| formula | space group | system | expt. | theory | calculated minimum direct band gap [eV] |
|---|---|---|---|---|---|
| (100)-oriented Cd4HgTe5 surface | No. 44 | slab thickness = 9.2 Å | bulk Cd4HgTe5 (alloy, F-43m): band gap 1.05 eV (300 K, optical transmission) | DFT-PBE | 1.266 |